Calculated properties

ZrFe₆Ge₆ (space group P6/mmm, no. 191), (112̄0) biaxial strain, ε = +2.4% / PBEsol / atomic volume: 13.4 Å3/atom [experiment: unstrained ZrFe6Ge6 (P6/mmm): volume 13.59 Å³/atom (diffraction)]
Sn₂PbSiO₈ (space group I4̄m2, no. 119) / MACE-MPA-0 (machine-learned potential) / atomic volume: 12.7 Å3/atom
IrAg2Ni (space group Pmm2), at 12 GPa / PBEsol / atomic volume: 13.6 Å3/atom
In5GaN6 (space group Pmm2) / PBE / atomic volume: 15.3 Å3/atom
CdZnSeTe (space group R3m, no. 160), (0001) biaxial strain, ε = +0.8% / Stillinger-Weber (force field) / atomic volume: 28.4 Å3/atom
BiSbTe₃ (space group P3m1, no. 156), under an applied pressure of 1 GPa / r2SCAN+D3(BJ) / atomic volume: 32.8 Å3/atom
Ni₃Cu₃Sn₂ (space group Amm2, no. 38) / PBEsol / atomic volume: 13.1 Å3/atom
GeSnSSe (space group R3m, no. 160) / PET-MAD-S 1.6 (machine-learned potential) (remark: doubtful: it relaxed to a cell whose proportions differ from the given one's by over 8%) / atomic volume: 25.0 Å3/atom
Co₂Ag₃Cu₁₁ (space group P3m1, no. 156), under uniaxial strain of -2.4% in the [0001] direction / LDA / atomic volume: 11.8 Å3/atom
In₂AlP₃ (space group P3m1, no. 156) / PBE / atomic volume: 24.4 Å3/atom
WNbS₄ (space group P6̄m2, no. 187) / LDA / atomic volume: 17.7 Å3/atom
K₂ZrMoSe₆ (space group P4/mmm, no. 123), under an applied pressure of 6 GPa / PBEsol / atomic volume: 24.7 Å3/atom